Calculations on AlGaFe (I4mm) with r²SCAN (remark: With all its spins parallel, the crystal lies 140 meV per spin above this order in r2SCAN, which is far less than in the model. So its spins don't follow the model, and none of these values can be relied on) yield an AFM ordering temperature (T_N) of 370 K and a magnetic transition temperature (MFA) of 855 K.

Calculations on Pb₃Eu (Pm-3m) with r²SCAN+U yield an AFM ordering temperature (T_N) of 21 K and a magnetic transition temperature (MFA) of 30 K. In the lab, it shows a Néel temperature of 20 K.

Calculations on Li2MnIrO6 (C2) with r²SCAN yield an AFM ordering temperature (T_N) of 131 K, a magnetic transition temperature (MFA) of 326 K, a Weiss constant θ of -475 K, a magnon energy bandwidth of 61 meV and a spin-wave velocity along the fastest direction of 19 km s⁻¹.

With r²SCAN, we obtain for Bi₂GdO₄I (P4/mmm) an AFM ordering temperature (T_N) of 0.29 K.

With r²SCAN, we obtain for AgCoLa₂C (P4/mmm) (remark: The state that began with all its spins parallel has lost its moments, and lies 47 meV per spin above this order in r2SCAN, which is far less than parallel spins do in the model. So its spins don't follow the model, and none of these values can be relied on) an AFM ordering temperature (T_N) of 274 K.

With r²SCAN, we obtain for Mn₂RaAs₂ (I4/mmm) an AFM ordering temperature (T_N) of 436 K and a magnon energy bandwidth of 119 meV.

Calculations on Bi₂MnEu (I4/mmm) with r²SCAN+U yield an AFM ordering temperature (T_N) of 205 K and a magnetic transition temperature (MFA) of 643 K. Experiment gives it a Néel temperature of 315 K (for Mn, roughly, of the Mn moments, by magnetic susceptibility, on a single crystal).

Calculations on MnCaO₃ (Imma) with r²SCAN yield an AFM ordering temperature (T_N) of 90 K, a magnetic transition temperature (MFA) of 138 K, a Weiss constant θ of -204 K, a magnon energy bandwidth of 30 meV and a spin-wave velocity along the fastest direction of 9.5 km s⁻¹. Experiment gives MnCaO3 (perovskite, Pnma) a Néel temperature of 120 K (approximate value).

With r²SCAN, we obtain for FeAl12 (Im-3) an AFM ordering temperature (T_N) of 410 K, a magnetic transition temperature (MFA) of 458 K, a Weiss constant θ of -237 K and a magnon energy bandwidth of 292 meV.

With r²SCAN, we obtain for ilmenite-type MnGeO₃ an AFM ordering temperature (T_N) of 115 K, a magnetic transition temperature (MFA) of 203 K, a Weiss constant θ of -241 K, a magnon energy bandwidth of 21 meV, a spin-wave velocity along the fastest direction of 7.2 km s⁻¹ and a smallest spin wave velocity of 4.0 km s⁻¹. Experimentally, MnGeO3 (R-3) has a Néel temperature of 94 K (ilmenite, Mössbauer) and a Curie-Weiss temperature of -310 K (ilmenite, fit below 300 K, magnetic susceptibility).

With r²SCAN, we obtain for AlMnSc₂C (P4/mmm) an AFM ordering temperature (T_N) of 1110 K and a Weiss constant θ of -528 K.

With r²SCAN, we obtain for V₆BaSe₈ (R-3) (remark: With all its spins parallel, the crystal lies 142 meV per spin above this order in r2SCAN, which is far more than in the model. So its spins don't follow the model, and none of these values can be relied on) an AFM ordering temperature (T_N) of 280 K, a magnetic transition temperature (MFA) of 562 K, a Weiss constant θ of 14 K and a spin-wave velocity along the fastest direction of 23 km s⁻¹.

With r²SCAN+U, we obtain for Mg₂EuSb₂ (P-3m1) an AFM ordering temperature (T_N) of 5.4 K, a magnetic transition temperature (MFA) of 6.5 K, a Weiss constant θ of 1.6 K and a magnon energy bandwidth of 0.68 meV. Experimentally, Mg2EuSb2 (P-3m1) has a Néel temperature of 8 K (by heat capacity, on a single crystal) and a Curie-Weiss temperature of 3.9 K (from the magnetic susceptibility, on a single crystal).

Calculations on CoFeF5 (Immm) with r²SCAN+U yield an AFM ordering temperature (T_N) of 132 K, a magnon energy bandwidth of 40 meV, a spin-wave velocity along the fastest direction of 13 km s⁻¹ and a smallest spin wave velocity of 2.1 km s⁻¹.

With r²SCAN, we obtain for HfFe (Pm-3m) (remark: The state that began with all its spins parallel has lost its moments, and lies 14 meV per spin above this order in r2SCAN, which is far less than parallel spins do in the model. So its spins don't follow the model, and none of these values can be relied on) an AFM ordering temperature (T_N) of 254 K, a magnetic transition temperature (MFA) of 325 K, a Weiss constant θ of 55 K, a magnon energy bandwidth of 336 meV and a spin-wave velocity along the fastest direction of 74 km s⁻¹.

Calculations on Au₂IrTi₂ (Cmmm) with r²SCAN yield an AFM ordering temperature (T_N) of 182 K and a spin-wave velocity along the fastest direction of 26 km s⁻¹.

With r²SCAN, we obtain for Mn₂Ca₂O₅ (Pbam) an AFM ordering temperature (T_N) of 350 K, a magnon energy bandwidth of 77 meV and a smallest spin wave velocity of 17 km s⁻¹. In experiments on it, the Néel temperature is 350 K.

Calculations on Al₃MnHf₃Ge₂ (P-62m) with r²SCAN (remark: The state that began with all its spins parallel has lost its moments, and lies 2.8 meV per spin above this order in r2SCAN, which is far less than parallel spins do in the model. So its spins don't follow the model, and none of these values can be relied on) yield an AFM ordering temperature (T_N) of 73 K, a magnetic transition temperature (MFA) of 171 K, a magnon energy bandwidth of 195 meV and a spin-wave velocity along the fastest direction of 100 km s⁻¹.

Calculations on ZnCrV₂ (P4/mmm) with r²SCAN (remark: The state that began with all its spins parallel has lost its moments, and lies 8.9 meV per spin above this order in r2SCAN, which is far less than parallel spins do in the model. So its spins don't follow the model, and none of these values can be relied on) yield an AFM ordering temperature (T_N) of 214 K, a magnetic transition temperature (MFA) of 250 K, a Weiss constant θ of 17 K, a magnon energy bandwidth of 224 meV and a spin-wave velocity along the fastest direction of 59 km s⁻¹.

With r²SCAN, we obtain for MgCo2Ga3 (Cmcm) (remark: The state that began with all its spins parallel has lost its moments, and lies 24 meV per spin above this order in r2SCAN, which is far less than parallel spins do in the model. So its spins don't follow the model, and none of these values can be relied on) an AFM ordering temperature (T_N) of 528 K.

Calculations on MnCo₂Se₄ (Fd-3m) with r²SCAN yield an AFM ordering temperature (T_N) of 211 K, a magnetic transition temperature (MFA) of 238 K, a Weiss constant θ of -62 K, a magnon energy bandwidth of 27 meV and a spin-wave velocity along the fastest direction of 13 km s⁻¹.

Calculations on InFeY (C2/m) with r²SCAN yield an AFM ordering temperature (T_N) of 567 K.

With r²SCAN, we obtain for GaCo₂Hf₂ (P4/mbm) an AFM ordering temperature (T_N) of 222 K.

With r²SCAN, we obtain for 2H-TaS2 (P63/mmc) an AFM ordering temperature (T_N) of 156 K, a magnetic transition temperature (MFA) of 287 K, a Weiss constant θ of 66 K, a magnon energy bandwidth of 227 meV and a spin-wave velocity along the fastest direction of 32 km s⁻¹.

With r²SCAN, we obtain for Ag2PdCr2S6 (C2/m) an AFM ordering temperature (T_N) of 105 K, a magnetic transition temperature (MFA) of 189 K, a Weiss constant θ of -90 K, a magnon energy bandwidth of 37 meV, a spin-wave velocity along the fastest direction of 15 km s⁻¹ and a smallest spin wave velocity of 3.9 km s⁻¹.

With r²SCAN, we obtain for Ir₃RuCr₄ (I4/mmm) an AFM ordering temperature (T_N) of 696 K and a magnetic transition temperature (MFA) of 1040 K.

With r²SCAN, we obtain for RhSc₅ (C2/m) an AFM ordering temperature (T_N) of 116 K, a magnetic transition temperature (MFA) of 231 K and a Weiss constant θ of 145 K.

With r²SCAN, we obtain for CrMoP (Pnma) an AFM ordering temperature (T_N) of 454 K, a magnetic transition temperature (MFA) of 606 K, a Weiss constant θ of 139 K, a magnon energy bandwidth of 256 meV, a spin-wave velocity along the fastest direction of 44 km s⁻¹ and a smallest spin wave velocity of 24 km s⁻¹.

With r²SCAN, we obtain for MoMn₂Ge (I4/mmm) an AFM ordering temperature (T_N) of 961 K, a magnetic transition temperature (MFA) of 1190 K, a Weiss constant θ of 423 K, a magnon energy bandwidth of 279 meV and a spin-wave velocity along the fastest direction of 42 km s⁻¹.

Calculations on Cr₆PdS₈ (R-3) with r²SCAN yield an AFM ordering temperature (T_N) of 242 K, a magnon energy bandwidth of 103 meV and a spin-wave velocity along the fastest direction of 20 km s⁻¹.

Calculations on YZrCo2Zn (Imm2) with r²SCAN yield an AFM ordering temperature (T_N) of 168 K, a spin-wave velocity along the fastest direction of 25 km s⁻¹ and a smallest spin wave velocity of 17 km s⁻¹.

With r²SCAN+U, we obtain for EuSc2Se4 (Pnma) an AFM ordering temperature (T_N) of 7.5 K, a magnetic transition temperature (MFA) of 14 K, a Weiss constant θ of 7.6 K, a magnon energy bandwidth of 1.7 meV, a spin-wave velocity along the fastest direction of 0.25 km s⁻¹ and a smallest spin wave velocity of 0.12 km s⁻¹.